Calculated properties

DFT (PBEsol) predicts that GeSi3C3Sn (P3m1) (under biaxial strain of +1.5% in the (10-10) plane, other dimensions fixed) has a density of states within about 0.2 eV of the Fermi energy of 0.154 states/eV per atom, an elastic strain energy of 6.694 meV atom⁻¹ and an avg. in-plane stress (+ = tension) of 5.139 GPa. DFT (PBEsol) predicts that YO (F-43m) ((110) plane strained biaxially by -1%) has a density of states within about 0.2 eV of the Fermi energy of 0.747 states/eV per atom, a Fermi-surface average of vF of 3.992 10⁵ m/s, an elastic strain energy of 2.265 meV atom⁻¹ and an avg. in-plane stress (+ = tension) of -1.957 GPa. PET-MAD-S 1.6 (machine-learned potential) gives In2GaAlN4 (P3m1) ((0001) plane strained biaxially by +1%) an elastic strain energy of 2.615 meV atom⁻¹ and an avg. in-plane stress (+ = tension) of 3.127 GPa. PET-OMat-S (machine-learned potential) gives PtTiN2 (R-3m) (remark: without LO-TO splitting) a top zone-centre optical mode of 436 cm-1. DFT (PBE) predicts that Sc5AlN6 (C2/m) ((001) plane strained biaxially by -2%) (remark: doubtful: the gap is so narrow that the bands may be crossed or inverted) has a calculated minimum direct energy gap of 0.337 eV. MACE-MPA-0 (machine-learned potential) gives ScIn2AlO6 (P-6m2) (remark: without LO-TO splitting) a top zone-centre optical mode of 709 cm-1. DFT (PBEsol) predicts that ordered Mg0.6Zn0.4O (R-3m) has a cell volume per atom of 9.5 Å³/atom. DFT (PBEsol) gives ScAlSi2O7 (C2) a mean distance d_avg of the 6 nearest atoms from the Al site of 1.929 Å. RPBE predicts that PdCo3 (Cmmm) has an E_f of 0.10 eV per atom. PET-OMat-S+D3(BJ) (machine-learned potential) gives wurtzite CdSe (P63mc) (-1% uniaxial strain along [0001]) (remark: without LO-TO splitting) a top zone-centre optical mode of 188 cm-1. DFT (r2SCAN) predicts that Ir2CoNi5Si8 (Pm) ((001) plane strained biaxially by +1.5%) has a density of states within about 0.4 eV of the Fermi energy of 0.301 states/eV per atom. DFT (LDA) predicts that rhombohedral BiFeO3 (+1% axial strain in the [0001] direction) (remark: not the ground state) has a density of states within about 0.2 eV of the Fermi energy of 0.772 states/eV per atom, a DOS spin polarization near EF of -54.03 % and a highest spin magnetic moment among all atomic sites of 3.368 Bohr magnetons. In experiments on BiFeO3 (R3c), the ordered moment is 3.9 μB (for Fe, give or take 0.2, including the spin that spreads onto neighbouring oxygen, at 5 K, by inelastic neutron scattering, on a single crystal). MS2 predicts that a nanosheet of ordered MoS1.5Se0.5 (remark: doubtful) has an ionization potential (IP) of 6.16 eV. DFT (PBE) predicts that TaW2Mo2C5 (P3m1) (20% unlike-species pairs, P3m1 ordering) has a density of states within about 0.4 eV of the Fermi energy of 0.299 states/eV per atom. PBE+D3 gives Al4P2AsSb (Cm) (uniaxially strained by +3% along [010], zero transverse strain) (remark: doubtful) an effective mass of electrons of 0.16 m0. SCAN gives TiO2 (Fm-3m) (fixed ZrO2 cell) a harmonic average of the effective mass of holes over crystal directions of 0.585 m0. Experiment gives unstrained TiO2 (anatase, I41/amd) a hole mass of 0.8 m_e.